Calculations on Al₅BN₆ in #146 with GGA-PBEsol yield an average volume per atom of 9.6 Å3/atom.
Calculations on InGaSe2 in R3m with PET-MAD-S 1.6+D3(BJ) (machine-learned potential) yield a minimum optical phonon frequency ω_min at the Γ point (imaginary modes negative) of 45.70 cm⁻¹.
With GW (G₀W₀@PBE), we obtain for GeSiO₄ in #65 (-2.4% [001] uniaxial strain) a computed E_gap of 5.87 eV.
Calculations on 2H-SnS2 in P-3m1 (-2.4% uniaxial strain along [1-100]) with HSE06@PBE yield a computed smallest valence-to-conduction band gap at the same k-point of 2.673 eV. Experiment gives unstrained SnS2 (P-3m1) a smallest direct gap of 2.88 eV (optical measurement).
With GGA-PBE, we obtain for AlBNP in P3m1 (-1% biaxial strain in the (0001) plane) (remark: without LO-TO splitting) a highest phonon wavenumber at q = 0 (without LO–TO splitting) of 835 cm⁻¹.
With GGA-PBEsol, we obtain for Ga₂Al₂Sb₃As in #160 an E_form of -0.14 eV/atom.
With r²SCAN, we obtain for NiPdSi₂ in #4 an average volume per atom of 12.7 Å3/atom.
With GGA-PBEsol, we obtain for CoGaSn in #107 a mean density of states in a window of roughly ±0.2 eV centred on E_F of 0.711 states/eV per atom, a mean Fermi speed of 3.852 10⁵ m/s, a spin polarization around the Fermi energy of -3.52 % and a maximum local spin moment of 0.446 μB.
With GGA-PBE, we obtain for a nanosheet of ZrSnS₄ an E_vac − E_VBM of 6.60 eV.
With LDA, we obtain for Rb2CdSeSO6 in R-3m (R-3m order with 100% unlike pairs) (remark: doubtful: it includes the strain energy of another functional's geometry) an energy relative to the R3m ordering of 1.794 meV/atom.
Calculations on LaYO3 in P3m1 (at 10 GPa) with PBE0@PBE yield a computed smallest valence-to-conduction band gap at the same k-point of 6.934 eV.
Calculations on MgZn₃O₄ in #156 (biaxially strained by -2% in the (0001) plane) with GGA-PBEsol yield a computed smallest valence-to-conduction band gap at the same k-point of 1.086 eV. Experimentally, Mg0.25Zn0.75O (alloy, wurtzite, P63mc) has a band gap of 3.8 eV (film, 300 K, optical absorption).
With PET-MAD-S 1.6 (machine-learned potential), we obtain for AuLiTe4 in P2/c a minimum optical phonon frequency ω_min at the Γ point (imaginary modes negative) of 37.35 cm⁻¹.
Calculations on B₂NP in #156 (+2% biaxial strain parallel to (112̄0), zero out-of-plane strain) with r²SCAN yield a computed E_gap of 0.63 eV.
With PET-MAD-S 1.6 (machine-learned potential), we obtain for Mg₄SeTe₃ in #156 (biaxially strained by -1% in the (0001) plane) an E_strained − E_unstrained of 1.280 meV/atom and an avg. in-plane stress (+ = tension) of -0.663 GPa.
Calculations on Nb₃Co₂NiSi₃ in #156 with PET-OMat-S (machine-learned potential) yield a minimum optical phonon frequency ω_min at the Γ point (imaginary modes negative) of 74.33 cm⁻¹.
With SevenNet-l3i5 (machine-learned potential), we obtain for HfSiC2 in R3m (remark: doubtful: the cell is unstable against strain in DFT) a G_Hill of 59.91 GPa, an isotropic Young's modulus in the Voigt–Reuss–Hill (VRH) scheme of 160.4 GPa, an elastic stiffness constant C11 of 282.4 GPa, an elastic stiffness constant C12 of 116.7 GPa, an elastic stiffness constant C13 of 98.23 GPa and an elastic stiffness constant C33 of 305.4 GPa.
Calculations on CdZn₅O₆ in #8 (+2.4% biaxial strain parallel to (100), zero out-of-plane strain) with revPBE yield a computed smallest valence-to-conduction band gap at the same k-point of 0.536 eV.
Calculations on In₈Te₂Se₅S in #156 with PET-MAD-S 1.6+D3(BJ) (machine-learned potential) yield an average volume per atom of 30.4 Å3/atom.
Calculations on a nanosheet of VCl₃ (vanadium trichloride) with GGA-PBE (remark: not the ground state) yield a net magnetization of 0.00 μB/atom.
Calculations on In₂NP in #156 ([11̄00], [0001] shear strain component = +4.5%) with GGA-PBE yield a minimum optical phonon frequency ω_min at the Γ point (imaginary modes negative) of 59.67 cm⁻¹.
With HSE, we obtain for a nanosheet of GeBi₂Te₄ an E_vac − E_VBM of 5.45 eV.
With r²SCAN, we obtain for Mg₃ScGaO₆ in #160 ([11̄00], [0001] shear strain component = +2.25%) an average electron effective mass of 0.51 m_0.
With HSE06@PBE, we obtain for MgCd2S3 in P63mc (at 6 GPa) a computed E_gap of 2.80 eV.
With GGA-PBE, we obtain for TiAgAl in #156 an elastic stiffness constant C13 of 61.95 GPa, an elastic stiffness constant C33 of 186.4 GPa and an elastic stiffness constant C44 of 27.03 GPa.
Calculations on LiSbSe2 in Cm (-3% biaxial strain in the (001) plane) with LDA yield a unit cell dimension a of 5.448 angstrom, a lattice constant b of 5.446 angstrom, a unit-cell edge length c of 5.756 angstrom, a D_calc of 5.575 g cm⁻³, an average nearest-neighbor distance ⟨d_NN⟩ of 2.606 angstrom and a shortest Sb–neighbor distance in the first coordination shell of 2.535 angstrom.
Calculations on SrNbAsO6 in P312 with GGA-PBE yield an E_form of -2.29 eV/atom.
Calculations on BiFeO₃ (bismuth iron oxide) in #161 (treated as non-magnetic) with GGA-PBEsol (remark: doubtful) yield a ΔE relative to the FM-initialized calculation of 472.9 meV per Fe atom.
With RPBE, we obtain for PbSi₇C₈ in #156 (pressurized to 16 GPa) a computed E_gap of 0.00 eV.
With PW91, we obtain for Co₅Cu₃ in #187 a net magnetization of 1.02 μB/atom.
Calculations on C-type lanthanum sesquioxide with r²SCAN yield a unit cell dimension a of 11.37 angstrom, a D_calc of 5.896 g cm⁻³, an average nearest-neighbor distance ⟨d_NN⟩ of 2.418 angstrom and a minimum distance from La to any other atom of 2.415 angstrom. Experimentally, it has a = 11.3 Å (body-centred cubic) and a density of 5.898 g/cm³ (cubic).
Calculations on BaSrZr2O6 in P4/mmm (+1.8% shear strain between [100] and [001]) with optB86b-vdW yield a computed smallest valence-to-conduction band gap at the same k-point of 3.280 eV.